Simulation summary

Compound	Symmetry	Case	Method	Remark	Result	expt.
Cd₂TiSiO₆	Fm-3m	-	r2SCAN meta-GGA	-	E_form -2.26 eV/atom	-
NiHfF₆	Fm-3m	-	GGA-PBE	-	Hill shear modulus 36.27 GPa; polycrystalline Young's modulus (Hill) 95.46 GPa; elastic stiffness c11 201.3 GPa; elastic stiffness c12 29.04 GPa; elastic stiffness c44 18.51 GPa; maximum site-projected spin moment 1.741 Bohr magnetons	-
Mo4Se5Te3	P3m1	-	PBE+D3(BJ)	-	electron band mass 0.54 mₑ	-
Li₂PdI₆	I4/mmm	external pressure of 1 GPa	GGA-PBE	-	lattice constant a 8.477 Å; c 8.674 Å; ρ_calc 4.698 g/cm³; ⟨dNN⟩ 2.937 Å; distance from iodine to the closest atom in its first coordination shell 2.664 Å; volume change -5.169 %	-
NaCl-type cesium chloride	-	-	PET-OMAD-S (machine-learned potential)	-	average volume per atom 40.9 A^3/atom	volume = 43.24 Å³/atom (diffraction)
Ti₂Cr₃AuGa₃	P6₃/mcm	-	GGA-PBE	-	average volume per atom 15.6 A^3/atom	-
spinel ZnIn2O4	Fd-3m	-1% uniaxial strain along [111]	DFT-LDA	-	calculated minimum direct band gap 1.101 eV	-
IrMoO₅	Amm2	-	DFT-LDA	-	average volume per atom 12.7 A^3/atom	-
NiAs-type MnSe	P63/mmc	-	PBE0	-	calculated minimum direct band gap 3.158 eV; maximum site-projected spin moment 4.404 Bohr magnetons	MnSe (F-43m): band gap = 3.4 eV (film)
CuCd	Pm-3m	(001) in-plane biaxial strain of +1.5%, no out-of-plane cell relaxation	optB88-vdW	without LO-TO splitting	ω_max(Γ) 139 cm^-1	-
SnZrGe₂Si₂N₈	Pm	biaxial ε∥ = +3%, (010) plane	GGA-PBE	-	average volume per atom 14.1 A^3/atom	-
L12 Pt3In	Pm-3m	+1.6% biaxial strain in the (111) plane, other dimensions held	revPBE	doubtful: it includes the strain energy of another functional's geometry	ΔE vs. the undeformed cell -25.63 meV atom⁻¹	-
MgO (magnesium oxide)	-	-	HSE06@PBE	-	calculated energy band gap 6.52 eV	band gap = 7.8 eV (rock-salt, approximate)
Ni₂CuAl₃	P4mm	uniaxial strain ∥ [001]: +2.4%	MACE-MPA-0 (machine-learned potential)	-	average volume per atom 12.6 A^3/atom	-
KAlZr₂O₆	Fm-3m	-	r2SCAN meta-GGA	-	average volume per atom 14.0 A^3/atom	-
Sn₃S₅Se	P3m1	biaxial ε∥ = -0.75%, (0001) plane	PET-OMat-S+D3(BJ) (machine-learned potential)	-	average volume per atom 23.1 A^3/atom	-
Sn₂Ge₃SSe₄	Cm	-	GGA-PBEsol	-	average volume per atom 23.3 A^3/atom	-
Au₄WO₄	I4/mmm	-	DFT-LDA	-	ρ_calc 12.85 g/cm³; ⟨dNN⟩ 2.015 Å; lattice constant a 6.750 Å; c 5.873 Å; average nearest-neighbor distance at the 6-coordinate Au site 2.548 Å	-
GaAs (gallium arsenide)	-	at the lattice parameters of AlAs	GW (G0W0@PBE)	-	calculated energy band gap 0.66 eV	unstrained GaAs (cubic, F-43m): band gap = 1.42 eV (direct)
InSb (indium antimonide)	Pmmn	-	MACE-MPA-0 (machine-learned potential)	-	average volume per atom 28.1 A^3/atom	InSb (F-43m): volume = 33.85 Å³/atom (diffraction)
Al₄P₂AsSb	Pmm2	-	GGA-PBEsol	without LO-TO splitting	ω_max(Γ) 399 cm^-1	-
Li4AlTaO6	Amm2	-1.5% biaxial strain in the (100) plane	GGA-PBEsol	-	first-shell Li bond distance (max.) 2.081 Å; strain perpendicular to the (100) plane 0.852 %	-
CsRbMg2Br6	P-6m2	on the lattice of CsRbMg2Cl6	HSE06@PBE	-	calculated minimum direct band gap 5.396 eV	-
AuCuSnBi	P2/m	uniaxial strain ∥ [010]: -1.6%	GGA-PBE	-	first-shell Au bond distance (max.) 2.961 Å	-